Calculated properties

ordered Hf0.25Zr0.75O2 [Amm2]; PBEsol; calculated band gap: 4.08 eV
AlInZn3O6 [R3m], (0001)-plane biaxial strain: -3%, cell clamped out of plane; PBEsol; calculated band gap: 1.36 eV
Sc2Ge2Te5 [P-3m1]; vdW-DF-C09; calculated band gap: 0.66 eV
Pb3La5 [P63/mcm], +1.2% (0001) biaxial strain; PBE; calculated band gap: 0.00 eV
Zn5MgS6 [Cm], at 8 gigapascals; PBE0@PBE; calculated band gap: 4.55 eV
B20 RuSi; HSE06; calculated band gap: 0.73 eV [experiment: band gap = 0.31 eV (activated resistivity)]
ReMo3S8 [Pm], +1.6% (001) biaxial strain; LDA; calculated band gap: 0.00 eV
Hf2VSe6, sheet; WC; calculated band gap: 0.00 eV
InScYN3 [Cmmm]; PBEsol; calculated band gap: 0.49 eV
AlGa2Sb3 [P63mc]; r²SCAN; calculated band gap: 0.37 eV
YScN2 [P4/mmm]; r²SCAN; calculated band gap: 0.44 eV
In3GaN2As2 [Pmm2]; LDA; calculated band gap: 0.00 eV
CaMnAsBi [I4/mmm]; HSE03 (remark: doubtful: the step to a band edge, which was taken from another method's bands, may not hold here); calculated band gap: 0.19 eV
CdSnGe2O7 [C2], -1.6% biaxial strain in the (001) plane; r²SCAN+rVV10; calculated band gap: 2.64 eV
Hf2YKO6 [P4/mmm], with the lattice vectors of KLaHf2O6; PBE0; calculated band gap: 5.37 eV
Zr2Ba2N3F3 [Cm], with the lattice vectors of Ba2Ti2N3F3; r²SCAN; calculated band gap: 0.00 eV
SnSi6C7 [R3m], uniaxially strained by -1.5% along [0001]; PBEsol; calculated band gap: 0.44 eV
SnTaS2Se2 [P3m1], -2.4% (0001) biaxial strain; PBE+D3(BJ); calculated band gap: 0.00 eV
Sn3HfSe8 [Pm-3m]; PBEsol; calculated band gap: 0.00 eV
SnCuO2, two-dimensional crystal, uniaxial strain of +2% parallel to the shortest primitive vector; r²SCAN; calculated band gap: 0.00 eV
VS2 [P-3m1], +3.6% (0001) biaxial strain; PBE+D3(BJ); calculated band gap: 0.00 eV
ordered Si0.5Ge0.5 [P3m1]; LDA; calculated band gap: 0.24 eV [experiment: Si0.5Ge0.5 (alloy, amorphous): optical gap = 1.45 eV (film, hydrogenated a-Si,Ge:H, about 50 at.% Ge, glow discharge, Tauc plot)]
Rh2CaO4 [Fd-3m]; HSE06@PBE; calculated band gap: 2.89 eV
ordered ZnS0.5Se0.5 [P-4m2], +1% (001) biaxial strain; HSE06@PBE; calculated band gap: 2.49 eV